formula	space group	system	observed	functional	remark	highest zone-center phonon [cm⁻¹]
fluorite-type NiSi2	-	-	-	GFN1-xTB (tight binding)	without LO-TO splitting	185
AlInO3	Pm-3m	-	-	MACE-MPA-0 (machine-learned potential)	without LO-TO splitting	682
HfS8Ti3	Cm	-	-	SevenNet-l3i5 (machine-learned potential)	without LO-TO splitting	428
CdI2-type HfSe2	-	(0001)-plane biaxial strain: +3%	-	optB88-vdW	without LO-TO splitting	196
half-Heusler BiLuNi	-	-	-	MACE-MPA-0+D3(BJ) (machine-learned potential)	without LO-TO splitting	168
BaO3S	P2_1/m	-	-	GGA-PBEsol	without LO-TO splitting	929
Fe5Mo3	Im-3m	-	-	SevenNet-l3i5 (machine-learned potential)	without LO-TO splitting	285
IrO8Ru2Ti	P2/m	-	-	SevenNet-0 (machine-learned potential)	without LO-TO splitting	712
AlAs2B5P4	Cm	-	-	GGA-PBEsol	without LO-TO splitting	787
Pb3S7Ti2	I4/mmm	-	-	PET-OMat-S (machine-learned potential)	without LO-TO splitting	324
C3Ge5	P-43m	+2% strain along [001], no Poisson relaxation	-	PET-OMat-S (machine-learned potential)	without LO-TO splitting	585
cubic SrTiO3	Pm-3m	-	highest zone-centre phonon = 546 cm⁻¹ (cubic perovskite, earlier experimental reports)	r2SCAN meta-GGA	without LO-TO splitting	533